Computed values

With PBEsol, we obtain for lithium fluoride (LiF) in Fm-3m, #225 (+1% biaxial strain in (111), no Poisson relaxation) an average nearest-neighbor distance ⟨d_NN⟩ of 2.015 Å, a d_min(F–first shell) of 2.015 Å and a first-shell F bond distance (max.) of 2.015 Å.
With PBEsol, we obtain for Cu in Fm-3m a cell volume per atom of 11.3 A^3/atom. In experiments on it, the volume is 11.83 Å³/atom (diffraction).
Calculations on γ-copper iodide with GW (G₀W₀@PBE) yield a calculated band-gap energy of 2.03 eV. As measured, it has a band gap of 3.06 eV (sphalerite, 298 K).
With PBEsol, we obtain for ZrAgCuAl in P4mm an elastic constant C13 of 114.5 GPa, an elastic constant C33 of 147.4 GPa, an elastic constant C44 of 83.63 GPa, a direction-averaged Drude plasma frequency of 5.034 eV, a Drude ħω_p (ab-plane component) of 4.998 eV and a Drude ħω_p (c-axis component) of 5.104 eV.
Calculations on RuAlN2 in P-4m2 with optB88-vdW yield a magnetization M of 0.12 μ_B/atom.
With PBE, we obtain for w-BN in P63mc a calculated band-gap energy of 5.22 eV. When BN (hexagonal layered, P63/mmc) is measured, the band gap is 6.08 eV (two-photon excitation spectroscopy).
With PBEsol, we obtain for rock-salt lanthanum monotelluride in Fm-3m, #225 a crystal density of 6.780 g cm⁻³, an average nearest-neighbor distance ⟨d_NN⟩ of 3.196 Å, a cell parameter a of 6.391 Å and an average La-site bond length (6 nearest neighbors) of 3.196 Å. As measured, it has a density of 6.68 g/cm³ (cubic, theoretical density) and a = 6.43 Å (NaCl structure, X-ray powder diffraction).
Calculations on zinc-blende GaSb in F-43m (+1% uniaxial strain along [001]) with SevenNet-l3i5+D3(BJ) (machine-learned potential) yield an E_strained − E_unstrained of 0.285 meV/atom and an axial stress under uniaxial loading (tensile positive) of 0.335 GPa.
With PBE, we obtain for calcite (calcium carbonate) a cell volume per atom of 12.6 A^3/atom. When CaCO3 (R-3c) is measured, the volume is 12.27 Å³/atom (diffraction).
With LDA, we obtain for CSiGe2 in P-4m2 a DOS near E_F (about ±0.2 eV) of 0.067 states/eV per atom.
With PBEsol, we obtain for B3 beryllium telluride (+2.25% isotropic strain within the (001) plane) an E_strained − E_unstrained of 7.032 meV/atom and a mean biaxial stress (tension positive) of 2.224 GPa.
With PBEsol0, we obtain for copper indium telluride (CuInTe2) in I-42d, #122 a calculated minimum direct band gap of 1.126 eV. In experiments on it, the band gap is 0.95 eV (chalcopyrite, 298 K).
Calculations on NbAlN2 in P3m1 with PBEsol yield a DOS near E_F (about ±0.2 eV) of 0.432 states/eV per atom, a mean Fermi speed of 3.115 10⁵ m/s, a direction-averaged Drude plasma frequency of 3.215 eV, a Drude ħω_p (ab-plane component) of 3.258 eV, a Drude ħω_p (c-axis component) of 3.126 eV and a ρ × λ (directional average) of 16.57 10⁻¹⁶ Ω m².
With PBEsol, we obtain for antifluorite lithium selenide (-0.8% [001] uniaxial strain) a direction-averaged hole mass m_h (harmonic mean) of 0.557 m₀, a G_VRH of 27.08 GPa, an E_Hill of 64.88 GPa, an E_strained − E_unstrained of 0.220 meV/atom and an axial stress under uniaxial loading (tensile positive) of -0.479 GPa.
Calculations on zinc-blende gallium(III) nitride with RPBE+SOC yield a cell volume per atom of 12.0 A^3/atom. Experiment gives GaN (P63mc) a volume of 11.52 Å³/atom (diffraction).
With GLLB-SC, we obtain for B1 calcium selenide a calculated minimum direct band gap of 4.882 eV. As measured, it has a smallest direct gap of 4.9 eV (NaCl type, single crystal, 2 K, direct gap at X point).
With PBEsol, we obtain for half-Heusler ScNiSb a cell volume per atom of 18.3 A^3/atom.
With TPSS, we obtain for TaGa2 in P6/mmm a DOS near E_F (about ±0.2 eV) of 0.490 states/eV per atom and a mean Fermi speed of 4.578 10⁵ m/s.
Calculations on TiSiC2 in R3m (-1% uniaxial strain along [1-100]) with PBEsol yield a K_0 of 193 GPa.
With PBEsol, we obtain for Hf2ZrC3 in P-3m1 an electron-phonon resistivity at 300 K of 14.8 μΩ·cm.
With PBEsol, we obtain for ScInN2 in P4/nmm, #129 (2/2 SL) a direction-averaged hole mass m_h (harmonic mean) of 0.500 m₀, a G_VRH of 122.1 GPa, an E_Hill of 302.8 GPa, a ν_VRH of 0.240, an isotropic aggregate V_P of 7.373 km s⁻¹ and a polycrystalline transverse sound velocity of 4.312 km s⁻¹.
Calculations on rock-salt silver(I) bromide (8 GPa) with PBEsol yield a K_0 of 93 GPa. When AgBr (rock salt, Fm-3m) at ambient pressure is measured, the bulk modulus is 40.6 GPa (298 K, adiabatic, ultrasonic pulse).
With GW (G₀W₀@PBE), we obtain for rock-salt NaCl in Fm-3m, #225 (-1.5% isotropic strain within the (001) plane) a calculated minimum direct band gap of 8.164 eV. Experiment gives unstrained NaCl (Fm-3m) a band gap of 9.1 eV.
With PBEsol, we obtain for WIr2Al in P4/mmm, #123 a cell parameter a of 2.826 Å, a lattice parameter c of 7.030 Å, a crystal density of 17.61 g cm⁻³ and an average nearest-neighbor distance ⟨d_NN⟩ of 2.625 Å.